Calculated properties

Crystal  Symmetry  System  experimental value  Method  Remark  Result
LiSTl  P3m1, No. 156  -  -  DFT-r2SCAN  -  calculated lowest direct bandgap 2.384 eV
BeMgP4Si2  I-4, No. 82  -  -  DD-PBE0  -  calculated bandgap 1.9 eV
Cu3P  Pm-3m  -  -  DFT-HSE06  -  lowest zone-center optical phonon frequency (negative if imaginary) -76.61 cm⁻¹
Ba2LaO6Ta  R-3, No. 148  +1.6% [1-100] uniaxial strain  -  DFT-r2SCAN  -  cell volume per atom 16 A^3/atom
AgLi2LaP2  P-3m1  -1.5% uniaxial strain along [0001]  -  DFT-HSE06  -  calculated lowest direct bandgap 0.909 eV; strain energy per atom 1.569 meV/atom; σ_uniaxial (tensile > 0) -1.862 GPa
Ag2La2O5  C2/m, No. 12  -  -  SevenNet-l3i5 (machine-learned potential)  -  lowest zone-center optical phonon frequency (negative if imaginary) 61.07 cm⁻¹
silica (SiO2)  P6_322, No. 182  +0.8% [0001] uniaxial strain  unstrained SiO2 (P3221): volume 12.56 Å³/atom (diffraction)  Vashishta (force field)  -  cell volume per atom 15 A^3/atom
tau-manganese aluminum  -  under uniaxial strain of +1% in the [100] direction, other dimensions fixed  -  BEEF-vdW  -  magnetic moment 1.2 μB per atom
AuSbO2  P21/m  -  -  DFT-HSE06  doubtful: it relaxed to a cell whose proportions differ from the given one's by over 8%  cell volume per atom 17 A^3/atom
Cl4Cs2RbTl  I4/mmm, No. 139  +2% [001] uniaxial strain  -  r²SCAN+D3(BJ)-ATM  -  strain energy per atom 1.735 meV/atom; σ_uniaxial (tensile > 0) 0.690 GPa
chalcopyrite magnesium silicon nitride  -  -  -  PBEsol on HSE06 bands + spin-orbit coupling  -  spherically averaged electron mobility μn (300 K) 279.5 cm² V⁻¹ s⁻¹; mobility of electrons within the basal plane at room temperature 290.3 cm² V⁻¹ s⁻¹; 300 K electron mobility along the crystallographic c-axis 257.9 cm² V⁻¹ s⁻¹; mean mobility of electrons parallel to the strained plane at room temperature 290.3 cm² V⁻¹ s⁻¹; 300 K electron mobility, perpendicular to the plane of strain 257.9 cm² V⁻¹ s⁻¹
aluminum (Al)  Cmcm, No. 63  -  Al (Fm-3m): volume 16.41 Å³/atom (diffraction)  r²SCAN+SOC  -  cell volume per atom 17 A^3/atom